Simulation summary

| Compound | Symmetry | System | Theory | Remark | Result | measured |
|---|---|---|---|---|---|---|
| Al6Co2CuNi3 | Cm | - | PET-OMat-S (machine-learned potential) | - | bulk modulus B0 155 GPa | - |
| Cu4Ge2Zr3 | P-62m | ε_[1-100] = +1%, uniaxial | DFT-PBEsol | - | density of states within about 0.2 eV of the Fermi energy 0.377 states/eV per atom; elastic strain energy 0.736 meV/atom; uniaxial tensile stress (negative in compression) 1.601 GPa | - |
| HfSnTe4 | - | two-dimensional crystal | DFT (r2SCAN) | - | average nearest-neighbor distance 2.901 Å; thickness d from the bottommost to the topmost atom 3.500 Å; a 3.982 Å; cell parameter along the b axis 7.244 Å; mean Te-site bond distance (CN = 3) 2.933 Å | - |
| wurtzite cadmium sulphide | - | biaxial ε∥ = +1%, (0001) plane | CHGNet 0.3.0+D3(BJ) (machine-learned potential) | - | average volume per atom 25.6 A^3/atom | unstrained CdS (P63mc): volume 25.12 Å³/atom (diffraction) |
| Zr3Te2S | R32 | +1.6% biaxial strain in the (0001) plane | DFT (LDA) | - | elastic strain energy 5.637 meV/atom; mean in-plane stress (negative in compression) 2.605 GPa | - |
| BiNaO6Sn2 | P4mm | - | DFT-PBE | - | lowest optical-branch frequency at the BZ center (negative for an imaginary mode) -76.93 cm⁻¹; orientationally averaged electronic relative permittivity εr,∞ 4.755; n∞ (orientational average) 2.181 | - |
| Ti2Cr2Ni4Si7 | I4/mmm | - | DFT-PBE | - | maximum local spin moment 0.000 μ_B | - |
| Ti2TaMoSi4 | Pmm2 | - | DFT-PBEsol | - | density of states within about 0.2 eV of the Fermi energy 0.441 states/eV per atom | - |
| YSc2InAs4 | I4/mmm | - | DFT-PBEsol | - | elastic constant C33 154.4 GPa; elastic constant C44 31.18 GPa; ν (Hill average) 0.284; longitudinal sound speed in the polycrystalline material 4.942 km/s; aggregate shear-wave velocity VS 2.715 km/s; Debye temperature (elastic) 322.3 K | - |
| AgGa2 | I4/mmm | - | DFT-PBEsol | - | ΔHf -0.01 eV/atom | - |
| Cl2F2Ti | Cmmm | biaxial ε∥ = +1%, (010) plane | r²SCAN+D3(BJ) | doubtful | me* 1.55 m0 | - |
| GeSi3 | Fmm2 | +2% biaxial strain in (100), no Poisson relaxation | DFT-PBE | - | elastic strain energy 9.576 meV/atom; mean in-plane stress (negative in compression) 3.294 GPa | - |